Compound & Space group & System & experiment & Method & Remark & Result \\
\hline
CaTa2O6 & P42/mnm & - & - & GGA-PBE & - & density 7.113 g/cm^3; mean nearest-neighbor separation 2.035 angstrom; unit-cell parameter a 4.913 angstrom; lattice constant c 9.632 angstrom; Ca-site bond length averaged over the 6 nearest neighbours 2.332 angstrom \\
Fe2VSi2 & Pbcm, #57 & - & - & GGA-PBE & - & highest spin magnetic moment among all atomic sites 1.480 μB \\
Cs2MnCl6 & Fm-3m, #225 & - & - & MACE-MPA-0 (machine-learned potential) & - & K0 6 GPa \\
CuGaW2O8 & P2, #3 & - & - & r²SCAN & - & effective mass of electrons 1.76 m_0 \\
HfGeTi2O8 & P2 & +2.4% biaxial strain in the (001) plane, other dimensions held & - & r²SCAN & doubtful & total energy per atom referenced to zero strain 18.78 meV atom⁻¹ \\
La5In3 & P63/mcm & - & - & PET-OMAD-S (machine-learned potential) & doubtful: it relaxed to a cell whose proportions differ from the given one's by over 8% & cell volume per atom 31.7 Å^3/atom \\
eulytine (Bi4Si3O12) & - & +1.6% uniaxial strain along [001], other dimensions held & - & GGA-PBEsol & - & total energy per atom referenced to zero strain 1.275 meV atom⁻¹; uniaxial tensile stress (negative in compression) 2.164 GPa \\
CoNiGeSi & Pmc21, #26 & -1% uniaxial strain along [001] & - & GGA-PBEsol & - & cell volume per atom 12.3 Å^3/atom \\
Ge4Se3S & Cmc21, #36 & - & - & r²SCAN & doubtful: it includes the strain energy of another functional's geometry & configurational energy (Pm ordering taken as zero) -0.786 meV atom⁻¹ \\
Pt8GeSi7 & Pm, #6 & -3% biaxial strain in the (100) plane & - & GGA-PBEsol & - & cell volume per atom 14.7 Å^3/atom \\
Zn3SeTe2 & I-4m2, #119 & - & - & r²SCAN & - & calculated energy gap 1.63 eV \\
BAl2As2Sb & Cm, #8 & - & - & MACE-MPA-0+D3(BJ) (machine-learned potential) & - & K0 81 GPa \\
Pb2TiHfO6 & Pmm2 & - & - & LDA & - & unit-cell parameter a 3.982 angstrom; lattice parameter b 7.874 angstrom; lattice constant c 4.134 angstrom; density 9.439 g/cm^3; mean nearest-neighbor separation 2.029 angstrom; minimum distance from Ti to its nearest neighbors 1.776 angstrom \\
rutile SnO2 & P42/mnm, #136 & - & volume = 11.97 Å³/atom (diffraction) & r²SCAN & - & cell volume per atom 12.1 Å^3/atom \\
GeC7 & P-43m, #215 & - & - & PET-OMat-S (machine-learned potential) & - & cell volume per atom 7.2 Å^3/atom \\
Sc2AlGaO6 & Cm & - & - & GGA-PBEsol & doubtful & hole conductivity effective mass (directional harmonic mean) 1.832 m_0 \\